DFT results

When antifluorite sodium monoxide is calculated with rev-vdW-DF2, the lattice constant a is 5.546 Å. Measurements on it find a = 5.55 Å (fluorite, X-ray diffraction).
We ran MS2 on thallium gallium ditelluride (space group I4/mcm) and found that its volume is 30 Å³/atom. In experiments on it, the volume is 30.48 Å³/atom (diffraction).